Simulation summary

Crystal & Symmetry & Case & Method & Remark & Computed band gap [eV] & experiment \\
\hline
Hf2SnS4TeSe & Cm & +2.25% shear strain between [100] and [010] & r²SCAN+D3(BJ) & - & 0.0 & - \\
AuCuAl2Se4 & I-4 & +3.38% shear strain between [100] and [001] & hybrid DFT (HSE06) & - & 1.8 & - \\
WCu4 & C2/m & - & hybrid DFT (HSE06) & - & 0.0 & - \\
Cd2MgSe2Te & P3m1 & - & hybrid DFT (HSE06) & - & 1.6 & - \\
FrNa2AsS4 & I-42m & +1.5% biaxial strain in the (100) plane & hybrid DFT (HSE06) & - & 3.3 & - \\
MoPt & Pmma & -2.4% biaxial strain in the (010) plane & AM05 & - & 0.0 & - \\
C2F4 & P21/c & at 3 GPa & HSE06+D3 & - & 6.8 & - \\
Ti2Fe & Cmcm & - & hybrid DFT (HSE06) & - & 0.0 & - \\
La2PdCuGe2 & P-6m2 & +1.6% uniaxial strain along [1-100] & hybrid DFT (HSE06) & - & 0.0 & - \\
InGa5P5As & P3m1 & - & hybrid DFT (HSE06) & - & 1.8 & - \\
SrPd5 & P6/mmm & - & vdW-DF2 & - & 0.0 & - \\
CuAgZnGeS4 & I-4 & - & vdW-DF2 & - & 0.0 & - \\
RbAgC2 & P4/mmm & - & DFT-PBEsol & - & 2.5 & - \\
Cs2AcLaS3O & Pm & - & mBJ & - & 3.5 & - \\
LaZrNO2 & I212121 & - & hybrid DFT (HSE06) & - & 3.3 & LaZrNO2 (Pnma): band gap = 2.8 eV \\
BaSrNb4O12 (SBN50) & P2/m & - & DFT-PBEsol & - & 2.6 & Sr0.5Ba0.5Nb2O6 (tetragonal tungsten bronze, P4bm): band gap = 3.26 eV (ceramic, spectroscopic ellipsometry) \\
Ag2ZnGeS4 & Pc & - & hybrid DFT (HSE06) & - & 2.3 & Ag2ZnGeS4 (tetragonal, I-42m): band gap = 2.5 eV \\
Cu2ZnSnS4 (copper zinc tin sulfide) & I-4 & -4.5% uniaxial strain along [001] & vdW-DF-cx & doubtful: the gap is so narrow that the bands may be crossed or inverted & 0.1 & - \\
Mg2CdO3 & P-3m1 & at 6 GPa & GW (G0W0@r²SCAN) & - & 4.3 & - \\
CaSb2SnO6 & R3 & - & r²SCAN0+SOC & - & 5.3 & - \\
AuScS2 & R-3m & - & mBJ & - & 2.0 & - \\
BaIrSiO6 & P312 & +1% uniaxial strain along [11-20] & HSE03 & doubtful & 0.7 & - \\
Ga2AlNP2 & I-4m2 & -3.6% biaxial strain in the (001) plane & DFT (r2SCAN) & - & 0.7 & - \\
Rb2PdCl2FBr & Amm2 & - & DD-RSH-CAM & - & 5.9 & - \\